First-principles data

1. (010)-oriented CoPtNi surface in #44, 8.9 Å film: DFT (PBE) near-Fermi-level density of states (DOS, window half-width ≈ 0.2 eV) 1.269 states/eV per atom, spin polarization near the Fermi level -64.62 %, maximum local spin moment 1.951 μ_B
2. (010)-oriented beta-TaNO surface in #14, 10.1 Å film: MACE-MPA-0+D3(BJ) (machine-learned potential) surface energy per unit area 3.07 J m⁻²
3. CrP, (100) film, about 8 Å thick: DFT (PBEsol) unit cell dimension a 3.018 Å, b lattice parameter 5.890 Å, average nearest-neighbour interatomic distance 2.288 Å, thickness t measured between outermost atomic centres 7.032 Å
4. ordered W0.5Mo0.5N in #156, neutral Vac_W (site 1 of 2), 32-atom cell: PW91 near-Fermi-level density of states (DOS, window half-width ≈ 0.4 eV) 0.356 states/eV per atom
5. rutile-type RhO2, N_O, 1 in 16: optB88-vdW near-Fermi-level density of states (DOS, window half-width ≈ 0.4 eV) 0.539 states/eV per atom
6. MnFeCo6Pt2Ni6 in #121: MACE-MPA-0 (machine-learned potential) formation energy per atom -0.04 eV per atom
7. (001)-oriented B1 MgTe surface, 9.0 Å film: DFT (PBE) surface energy per unit area 0.26 J m⁻²
8. (0001)-oriented Ti3Se4 surface in #176, 7.1 Å film: DFT (PBE) average nearest-neighbour interatomic distance 2.477 Å, film thickness measured between the outermost atomic centers 6.246 Å, minimum atomic pair distance r_min 2.440 Å
9. (10-10)-oriented GeS2 surface in #154, 11.5 Å film: DFT-LDA electron affinity (EA) 4.52 eV
10. Ir2P, (111) film, about 10 Å thick, with Ru for the outermost Ir: r2SCAN meta-GGA near-Fermi-level density of states (DOS, window half-width ≈ 0.2 eV) 0.712 states/eV per atom
11. TiSiO4 in Pmc21: SevenNet-l3i5 (machine-learned potential) bulk elastic modulus 17 GPa
12. MoAlB MAB phase in Cmcm, (001) surface, 6.2 Å film: WC calculated electronic band gap 0.00 eV [measured: bulk MoAlB (Cmcm): band gap = 0 eV (metallic, no gap)]
13. BiSb3Te6 in #8, neutral Vac_Sb (site 3 of 3), 30-atom cell: PBE+D3 near-Fermi-level density of states (DOS, window half-width ≈ 0.4 eV) 0.221 states/eV per atom
14. (010)-oriented Ga2Al3NP4 surface in #8, 7.4 Å film: HSE06@PBE electron affinity (EA) 3.79 eV
15. CuAg3I4 in #215: GFN1-xTB (tight binding) longitudinal wave velocity of the polycrystalline aggregate 3.312 km/s, transverse wave speed cT in a polycrystalline solid 1.412 km/s, Debye temperature from elastic wave velocities 146.3 K
16. Zr3MoN4 in P-6m2: DFT (PBE) near-Fermi-level density of states (DOS, window half-width ≈ 0.4 eV) 0.537 states/eV per atom
17. (0001)-oriented beta-Si3N4 surface, 4.4 Å film: PET-OMAD-S+D3(BJ) (machine-learned potential) surface energy per unit area 3.30 J m⁻² [measured: Si3N4 (phase not stated): mean surface energy = 1.8 J/m² (powder, clean, not oxidised)]
18. SnHfSiO6 in P2: DFT (PBEsol) (remark: doubtful: the cell and its end members may not have kept one structure) energy of mixing ΔE_mix (reference states: SnSi2O6 and SnHf2O6, both in space group C222) -2.829 meV per atom
19. ordered YScAl0.5In1.5N4 in #3: PET-OMAD-S (machine-learned potential) volume 12.2 Å3/atom
20. Bi2RuFeO6 in #146: DFT (PBEsol) (remark: not the ground state) unit cell dimension a 5.614 Å, unit-cell parameter c 13.30 Å
21. pyrite-type ZnSe2 in Pa-3: DFT (PBE) calculated maximum gap around the Fermi energy 0.768 eV, calculated ε(lowest unoccupied) − ε(highest occupied) 0.768 eV
22. VTaC2 in #123: PET-OMAD-S (machine-learned potential) formation energy per atom -0.56 eV per atom
23. rock-salt LiCl in #225: DFT (PBE) unit cell dimension a 5.145 Å, ρ_calc 2.068 g cm⁻³, average nearest-neighbour interatomic distance 2.572 Å, minimum atomic pair distance r_min 2.572 Å [measured: a = 5.14 Å (298 K), density = 2.068 g/cm³ (single crystal, 295 K)]
24. (100)-oriented wurtzite-derived MgGeN2 surface, 13.7 Å film: HSE06@PBE calculated lowest direct band-gap energy E_dir 2.809 eV [measured: MgGeN2 (Pna21): band gap = 4.28 eV (film, optical transmittance)]
25. ordered In0.5Al0.25Ga0.25Se, sheet: DFT (PBEsol) maximum phonon frequency at Γ (simulation cell) 370.3 1/cm, E_mix (reference: InGaSe2 and InAlSe2 sheets of the same type) -2.806 meV per atom
26. 3R-MoS2 in #160, sheet, 1 layer: DFT-LDA calculated electronic band gap 1.77 eV
27. CoNi2Sn2S2 in #12: DFT (PBE) near-Fermi-level density of states (DOS, window half-width ≈ 0.4 eV) 0.559 states/eV per atom, spin polarization near the Fermi level -14.33 %, maximum local spin moment 0.643 μ_B
28. NiSi, (001) film, about 11 Å thick, with Co for the outermost Ni: r2SCAN meta-GGA near-Fermi-level density of states (DOS, window half-width ≈ 0.2 eV) 0.336 states/eV per atom
29. NbWS2Se2 in Cm: PBE+D3(BJ) (remark: doubtful) near-Fermi-level density of states (DOS, window half-width ≈ 0.4 eV) 0.442 states/eV per atom
30. TaWSe4, Sb_W in a sheet, 25% Sb: r2SCAN meta-GGA work function 5.46 eV
31. 9R-ZnS in #160: HSE06 hybrid DFT calculated lowest direct band-gap energy E_dir 3.305 eV [measured: ZnS (F-43m): band gap = 3.7 eV (295 K, optical transmission)]
32. (11-20)-oriented CoFe surface in #166, 6.2 Å film: DFT (PBEsol) maximum local spin moment 2.889 μ_B